Computed values

With DFT (r2SCAN), we obtain for SnZrBa4O8 (space group Cmmm, #65) a volume of 16.6 Å³ per atom. Calculations on MgCd2O6 (space group C2/m, #12) with r²SCANh yield a volume of 11.9 Å³ per atom. Calculations on Ni3Na2Se4 (space group Fddd, #70) with r²SCAN+rVV10 yield a volume of 19.8 Å³ per atom. Calculations on tetragonal Pt2Si with DFT (r2SCAN) yield a volume of 15.4 Å³ per atom. Experiment gives Pt2Si (I4/mmm) a volume of 15.49 Å³/atom (diffraction). Calculations on Cu2PbSiS4 (space group P3121, #152) with r²SCAN+rVV10 yield a volume of 19.7 Å³ per atom. Calculations on Cu3K2RbP2 (space group R-3m, #166) with DFT (r2SCAN) yield a volume of 23.7 Å³ per atom. Calculations on InPt2Y (space group P63/mmc, #194) with DFT (r2SCAN) yield a volume of 20.2 Å³ per atom. Calculations on PdBaSi2 (space group P4/nmm, #129) with DFT (r2SCAN) yield a volume of 24.2 Å³ per atom. Calculations on KTcO5As (space group C2/c, #15) with DFT (r2SCAN) yield a volume of 13.3 Å³ per atom. Calculations on HfPbF7 (space group Pm, #6) with DFT (r2SCAN) yield a volume of 16.3 Å³ per atom. With DFT (r2SCAN), we obtain for Gd2Sb (space group I4/mmm) a volume of 29.2 Å³ per atom. Calculations on HfBeO3 (space group R-3c, #167) with PBE0 yield a volume of 10.5 Å³ per atom. Calculations on OsCaB (space group P63/mmc, #194) with DFT (r2SCAN) yield a volume of 16.7 Å³ per atom. Calculations on OsNiSi (space group P-62m, #189) with DFT (r2SCAN) yield a volume of 12.4 Å³ per atom. Calculations on Mn4Cu3LuO12 (space group Im-3, #204) with DFT (r2SCAN) yield a volume of 9.4 Å³ per atom. With DFT (r2SCAN), we obtain for LaCa3SbTe3 (space group Pmma, #51) a volume of 33.5 Å³ per atom. Calculations on Al2IrThSi (space group I4mm, #107) with DFT (r2SCAN) yield a volume of 18.9 Å³ per atom. Calculations on TiV3Al2C2 (space group P3m1) with DFT (r2SCAN) yield a volume of 12.3 Å³ per atom. With DFT (r2SCAN), we obtain for SnPt2Er (space group P63/mmc, #194) a volume of 19.8 Å³ per atom. When it is measured, the volume is 19.58 Å³/atom (diffraction). With r²SCAN+rVV10, we obtain for LuNaFr2Cl6 (space group Fm-3m, #225) a volume of 29.9 Å³ per atom. With DFT (r2SCAN), we obtain for Ir4Mn2LaSi2 (space group I4/mmm, #139) a volume of 16.1 Å³ per atom. With r²SCAN+U, we obtain for MnAgF3 (space group P63/mmc, #194) a volume of 15.3 Å³ per atom. Calculations on TlNO3 (space group Pnma, #62) with r²SCAN+rVV10 yield a volume of 15.8 Å³ per atom. With DFT (PBE), we obtain for Pt3Ba2O8 (space group R-3m, #166) a volume of 15.9 Å³ per atom.